Calculated properties

Calculations on W substituting for In in Pd3In [Pm-3m] (1 in 8) with BEEF-vdW yield a density of states N(E) averaged over approximately EF ± 0.4 eV of 0.574 states/eV per atom.
With PBEsol, we obtain for HfZr4Ag [P4/mmm] a density of states N(E) averaged over approximately EF ± 0.4 eV of 1.075 states/eV per atom.
With HSE06, we obtain for NbPd2 [Fmmm] a density of states N(E) averaged over approximately EF ± 0.4 eV of 0.411 states/eV per atom.
With r2SCAN+SOC, we obtain for Sr2CuSi [R3m, no. 160] a density of states N(E) averaged over approximately EF ± 0.4 eV of 0.594 states/eV per atom.
Calculations on Sn replacing Al in PtNi3Al4 [I4/mmm, no. 139] (1 in 16) with r2SCAN yield a density of states N(E) averaged over approximately EF ± 0.4 eV of 0.409 states/eV per atom.
Calculations on Ni5Pd3Cu4Sn4 [Pmmm, no. 47] with MS1 yield a density of states N(E) averaged over approximately EF ± 0.4 eV of 0.536 states/eV per atom.
With LDA, we obtain for L12 VPd3 a density of states N(E) averaged over approximately EF ± 0.4 eV of 1.067 states/eV per atom, an electron spin polarization in an energy window around EF of 69.50 % and a largest atomic spin magnetic moment of 1.172 Bohr magnetons.
Calculations on Cu replacing Co in CoWP2 [P6_3/mmc, no. 194] (1 in 8) with PBEsol yield a density of states N(E) averaged over approximately EF ± 0.4 eV of 0.373 states/eV per atom.
With HSEsol, we obtain for Sb replacing Nb in A15 Nb3Au (2.08% Sb) a density of states N(E) averaged over approximately EF ± 0.4 eV of 0.832 states/eV per atom.
With r2SCAN, we obtain for CuAl2-type dichromium boride a density of states N(E) averaged over approximately EF ± 0.4 eV of 0.758 states/eV per atom.
Calculations on Ba substituting for Gd in Gd2C3 [I-43d] (12.5% Ba) with HSE06 yield a density of states N(E) averaged over approximately EF ± 0.4 eV of 0.292 states/eV per atom, an electron spin polarization in an energy window around EF of -8.16 %, a net spin magnetisation per cell of 51.96 Bohr magnetons and a largest atomic spin magnetic moment of 7.170 Bohr magnetons.
Calculations on a neutral missing Mo atom (site 1 of 2) in Ta3Mo2Cr3N4 [P4mm, no. 99] (48-atom cell) with r2SCAN+rVV10 yield a density of states N(E) averaged over approximately EF ± 0.4 eV of 0.376 states/eV per atom, an electron spin polarization in an energy window around EF of -1.70 %, a net spin magnetisation per cell of 10.59 Bohr magnetons and a largest atomic spin magnetic moment of 2.339 Bohr magnetons.
Calculations on Sc replacing Ta (site 1 of 2) in Hf3Ta2NbC6 [P3m1, no. 156] (1 in 6) with HSE06 yield a density of states N(E) averaged over approximately EF ± 0.4 eV of 0.206 states/eV per atom.
Experiment gives GdB4 (P4/mbm) an ordered moment of 7.14 μB (for Gd, give or take 0.17, at 2.2 K, by spherical neutron polarimetry, on a single crystal). Calculations on gadolinium tetraboride [P4/mbm, no. 127] with GAM yield a density of states N(E) averaged over approximately EF ± 0.4 eV of 0.311 states/eV per atom, an electron spin polarization in an energy window around EF of -61.46 % and a largest atomic spin magnetic moment of 6.696 Bohr magnetons.
With r2SCAN, we obtain for a neutral O interstitial in Ba2CaAu [R3m] (28-atom cell) a density of states N(E) averaged over approximately EF ± 0.4 eV of 0.995 states/eV per atom.
With HSE06, we obtain for Nb7WCo16 [P-43m] a density of states N(E) averaged over approximately EF ± 0.4 eV of 0.860 states/eV per atom.